Within PBE0@PBE, a two-dimensional (2D) nanosheet of GeSb₂Te₄ (GST124) is found to have a calculated bandgap energy of 1.22 eV. As measured, unstrained TiO2 (P42/mnm) has a volume of 10.38 Å³/atom (diffraction). rutile (titanium dioxide) ((001)-plane biaxial strain: -1.5%) was studied in SevenNet-l3i5 (machine-learned potential), where its mean atomic volume equals 10.5 Å³/atom. Within GGA-PBE, TlNaTiF₆ (space group F-43m, No. 216) (in the KNaTiF₆ lattice) is found to have a low-frequency dielectric constant of 8.7. Si₂CGe (space group P6₃mc, No. 186) was studied in GGA-PBE, where its DOS within ~0.2 eV of EF equals 0.201 states/eV per atom. Within GGA-PBE, Zr₂InS₃ (space group P-3m1, No. 164) (at 1 GPa) is found to have a lattice parameter along the a axis of 3.661 angstrom, a lattice parameter c of 11.15 angstrom, a density of 5.047 g/cm^3, an avg. NN distance rNN of 2.707 angstrom, a d_min(In–first shell) of 3.353 angstrom and a maximum first-shell bond length around indium of 3.661 angstrom. Pb₂ZrSnO₆ (space group Pmm2, No. 25) was studied in GGA-PBEsol, where its directional harmonic mean hole mass ⟨1/mh*⟩⁻¹ equals 0.637 m_e. Within GGA-PBE, Sc₅Ga₂N₇ (space group R-3m, No. 166) is found to have a lattice parameter along the a axis of 3.166 angstrom, a lattice parameter c of 53.35 angstrom, a density of 4.973 g/cm^3, an avg. NN distance rNN of 2.217 angstrom, a d_min(N–first shell) of 2.185 angstrom and a maximum first-shell bond length around nitrogen of 2.251 angstrom. In experiments on unstrained ZrS2 (1T trigonal, P-3m1), the highest zone-centre phonon is 334 cm⁻¹ (300 K, micro-Raman spectroscopy). Within PBE+D3(BJ), ZrS₂ (zirconium disulfide) (space group P-3m1, No. 164) ((0001)-plane biaxial strain: -1.5%) (remark: without LO-TO splitting) is found to have a highest Γ-point phonon frequency of 336 cm-1. K3Cl2Br (space group I4/mmm) was studied in GGA-PBEsol, where its lattice parameter along the a axis equals 4.500 angstrom, its lattice parameter c equals 19.04 angstrom, its density equals 2.309 g/cm^3, its avg. NN distance rNN equals 3.130 angstrom, its d_min(Cl–first shell) equals 3.104 angstrom and its maximum first-shell bond length around chlorine equals 3.182 angstrom. WZ gallium arsenide was studied in SevenNet-l3i5+D3(BJ) (machine-learned potential), where its lowest optical phonon frequency at Γ (imaginary shown as negative) equals 58.92 cm-1. ordered Si₀.₅Ge₀.₅O₂ (space group F-43m, No. 216) was studied in r²SCAN (remark: without LO-TO splitting), where its highest Γ-point phonon frequency equals 1170 cm-1. ordered Ge₀.₈₇₅Si₀.₁₂₅ (space group P3m1, No. 156) was studied in GFN1-xTB (tight binding), where its mean atomic volume equals 24.0 Å³/atom. Within PET-OMat-S (machine-learned potential), Cu₂NiAg (space group F-43m, No. 216) is found to have a ΔEf of 0.16 eV/atom. In experiments on MnS2 (cubic, Pa-3), the density is 3.463 g/cm³. MnS₂ (manganese disulfide) (space group Pa-3, No. 205) (ferromagnetic) was studied in GGA-PBEsol, where its lattice parameter along the a axis equals 5.435 angstrom, its density equals 4.925 g/cm^3 and its avg. NN distance rNN equals 2.259 angstrom. SnSi₁₁ (space group P-4m2, No. 115) was studied in PET-OMat-S (machine-learned potential), where its lowest optical phonon frequency at Γ (imaginary shown as negative) equals 67.42 cm-1. Mn3NiN (space group Pm-3m) (-1.5% uniaxial strain along [001]) was studied in GGA-PBE, where its calculated bandgap energy equals 0.00 eV.